Computed values

PET-OMat-S (machine-learned potential) predicts that MoSi2C3 [P3m1] has a frequency of the lowest Γ-point optical mode (negative values denote imaginary frequencies) of 117.3 cm^-1.
PBEsol gives PtPbF6 [R-3] an electron band mass of 1.10 m_0.
r2SCAN gives In4N3Sb [R3m] an electronic density of states near the Fermi level (within about 0.2 eV) of 0.178 states/eV per atom.
WC gives SrMg2Zn2 [C2/m] a cell volume per atom of 24 A^3/atom.
r2SCAN predicts that InGa5Sb4As2 [P1] has a cell volume per atom of 28 A^3/atom.
HSE06 gives rhombohedral GeTe (remark: without LO-TO splitting) a top zone-centre optical mode of 156 cm^-1. As measured, GeTe (R3m) has a highest zone-centre phonon of 127 cm⁻¹ (rhombohedral ferroelectric, Raman scattering).
r2SCAN gives MgGa2Se3Te [P1] (+1.5% uniaxial strain along [010], other dimensions held) an average distance from each atom to its closest neighbor of 2.482 angstrom, a minimum first-shell distance around Se of 2.430 angstrom and a distance from selenium to the furthest atom in its first coordination sphere of 2.610 angstrom.
rev-vdW-DF2 gives AuSH [P-1] (remark: without LO-TO splitting) a top zone-centre optical mode of 4158 cm^-1.
r2SCAN predicts that Ca2HgSSe2 [Cmc2_1] has a cell volume per atom of 30 A^3/atom.
PET-OMat-S (machine-learned potential) predicts that Fe3Pt2Ni [P4/mmm] has a highest Γ-point phonon frequency of the simulation cell of 255.3 cm^-1.
HSE06 gives Mg5PdZn [P4/mmm] a cell volume per atom of 20 A^3/atom.
WC predicts that CsO3Cl [R3m] has a cell volume per atom of 19 A^3/atom. When it is measured, the volume is 19.67 Å³/atom (298 K, diffraction).
BLYP predicts that V2MoCr [Fm-3m] has a cell volume per atom of 14 A^3/atom.
r2SCAN-L predicts that Ta6WPt [I4/mmm] has an E_f of -0.2 eV/atom.
LDA predicts that CaHgI2 [R-3m] has a static dielectric constant of 7.
HSE06 predicts that Ge2S3Se [Pm] (ε_biax = -1% in the (100) plane) has a calculated E_g^dir of 0.944 eV.
vdW-DF2 gives K3RbSnGeAs4 [P1] an electron band mass of 0.13 m_0.
r2SCAN predicts that Sn2GeSiO8 [Imm2] has an E_f of -2.0 eV/atom.
TPSS gives ZrRh2Li [P4/mmm] an electronic density of states near the Fermi level (within about 0.2 eV) of 0.459 states/eV per atom and an average Fermi velocity of 5.028 10⁵ m/s.
HSE06 gives WAlS4 [Cmmm] (strained +3.6% in shear between [100] and [001]) a calculated energy gap of 0.0 eV.
SevenNet-l3i5 (machine-learned potential) predicts that ScNbS4 [P2/c] has a bulk modulus of 65 GPa.
revTPSS gives MgZnSe2 [R3m] a calculated E_g^dir of 1.868 eV.
PBEsol gives AlSiO3 [P-31m] a Debye temperature (elastic) of 734.9 K.
r2SCAN predicts that B4N2PAs [R3m] (ε_[0001] = -1%, uniaxial) has a strain-induced change in total energy of 1.686 meV atom⁻¹ and an axial stress under uniaxial loading (tensile positive) of -5.886 GPa.
BEEF-vdW predicts that PtTa2S4Se2 [C2/m] has an E_f of -0.8 eV/atom.
r2SCAN predicts that CaTlSbBr2Cl4 [C2] (remark: doubtful) has an electron band mass of 1.14 m_0.
r2SCAN predicts that YNbGa [P4/nmm] has a cell volume per atom of 22 A^3/atom.
PBEsol gives Ga3AlAsSb3 [P3m1] (remark: without LO-TO splitting) a top zone-centre optical mode of 324 cm^-1.
r2SCAN predicts that Ti2PtAl3 [Cmmm] has an a of 3.806 angstrom, a lattice constant b of 12.05 angstrom, a unit-cell parameter c of 4.014 angstrom, a mass per unit volume of 6.705 g cm⁻³ and an average distance from each atom to its closest neighbor of 2.742 angstrom.
rVV10 predicts that ZrTe2 [R-3m] has a cell volume per atom of 32 A^3/atom.
mTASK predicts that Ag2InScO4 [P-3m1] has an electron band mass of 0.41 m_0.
HSE06 predicts that NbAuAl2 [P4/mmm] (ε_biax = -1% in the (100) plane) has a frequency of the lowest Γ-point optical mode (negative values denote imaginary frequencies) of 86.01 cm^-1.